DFT results

GGA-PBEsol gives Sc3InN4 in R-3m a computed Eg^dir of 1.598 eV. PBE+D3(BJ) gives platinum diselenide in Pa-3, no. 205 an average volume per atom of 19.5 Å³/atom. In the lab, PtSe2 (P-3m1) shows a volume of 20.18 Å³/atom (diffraction).